Simulation summary

- tetragonal YTaO₄ (yttrium orthotantalate) (space group P4̄m2, #115): DFT (r2SCAN) volume 11 Å³/atom [observed: YTaO4 (P2/c): volume = 12.25 Å³/atom (diffraction)]
- CdCN2 (space group R-3m), -2.4% biaxial strain in the (0001) plane: GLLB-SC (remark: doubtful) hole mass (harmonic mean over directions) 1.493 m_e
- InGa7Se5S3 (space group P3m1), -1.5% biaxial strain in the (0001) plane: HSE06+D3 volume 24 Å³/atom
- tetragonal Ag₈Fe (space group I4/mmm, #139): EAM (force field) lowest optical phonon at the zone centre (negative if imaginary) 88.55 cm⁻¹
- Sc4PSeS2 (space group Cmmm): DFT (r2SCAN) density 3.911 g/cm³, mean distance to the nearest neighbour 2.603 Å
- trigonal Sn₃NbSSe₇ (space group P3m1, #156): r2SCAN+D3(BJ) computed band gap 0.0 eV
- hexagonal Co₇Rh (space group P6̄m2, #187), ε_biax = +2.4% in the (112̄0) plane, all other strains zero: DFT-PBEsol magnetic moment 1.5 μB/atom
- hexagonal GaNiAgSc (space group P6₃mc, #186): TM density of states within about 0.2 eV of the Fermi level 0.549 states/eV per atom
- tetragonal Ga₂Fe₆N (space group P4/mmm, #123): hybrid DFT (HSE06) computed band gap 0.0 eV
- rhombohedral Al₂Mg₃S₅Se (space group R3, #146): DFT (LDA) computed smallest direct gap 2.641 eV
- monoclinic Rb₂Ge₂Se₅ (space group P2₁/c, #14): MACE-MPA-0 (machine-learned potential) shear modulus (Hill average) 3.78 GPa, Young's modulus (Hill average) 9.99 GPa, Poisson's ratio (Hill average) 0.323, longitudinal speed of sound in a polycrystal 2.009 km/s, transverse speed of sound in a polycrystal 1.028 km/s, elastic Debye temperature 103.2 K
- tetragonal ScInB₂N₄ (space group I4̄2m, #121): RPA@r2SCAN formation energy -0.4 eV/atom